MgErNi4 (F-43m): calculated and measured properties

Lattice constant a: calculated: DFT (PBEsol) 6.882 Å | expt.: 6.963 Å (powder X-ray diffraction)